Calculated properties

crystal	space group	case	functional	result	lab value
As2Br2IS3	P1	-	r²SCAN+D4	volume 32.1 Å³ per atom	-
Fe9Li10O19	C2/m	-	r²SCAN+U	net moment 0.00 μB per atom	-
Cd3CsLiO4	Pm	-	r²SCAN	energy of formation -1.35 eV per atom	-
LaLiO4Ti	I4mm	-	HSE06	volume 12.6 Å³ per atom	LaLiO4Ti (P4/nmm): volume 12.28 Å³/atom (diffraction)
CaB2O4 (calcium metaborate)	Cc	-	PBE	energy of formation -2.65 eV per atom	CaB2O4 (orthorhombic, Pbcn): formation enthalpy -2031 kJ/mol
AsCl5Mn4	P-1	-	r²SCAN+U+rVV10	energy of formation -1.21 eV per atom	-
F3FeN	P4/mmm	-	r²SCAN+U	net moment 0.00 μB per atom	-
CrBO3 (chromium(III) borate)	Pnma	compare: structure	RPBE against the same structure	energy in RPBE above the lower structure in its try's report 40 meV per atom	-
SrB2O4 (strontium metaborate)	C2	-	PBEsol, harmonic	lowest optical phonon at Γ (negative if imaginary) by PBEsol 108 cm⁻¹; highest phonon at Γ without the LO shift by PBEsol 1459 cm⁻¹; lowest phonon among the waves that double the cell (negative if imaginary) by PBEsol 49 cm⁻¹; top of the phonon spectrum by PBEsol 1559 cm⁻¹; mean phonon frequency by PBEsol 561 cm⁻¹; ratio of the lowest phonon gap's upper edge to its lower (1 if there is no gap) by PBEsol 1.05	-
DyCu4Pb	F-43m	-	r²SCAN	energy of formation -0.14 eV per atom	-
double perovskite O6ScSr2Ta	P2_1/c	-	r²SCAN	energy given off on taking up solid Si 0.63 eV per Si atom; mass that the first step takes up as Si 10.5 %	-
CaHfO3 (calcium hafnium oxide)	R3c	-	HSE06	volume 13.0 Å³ per atom	-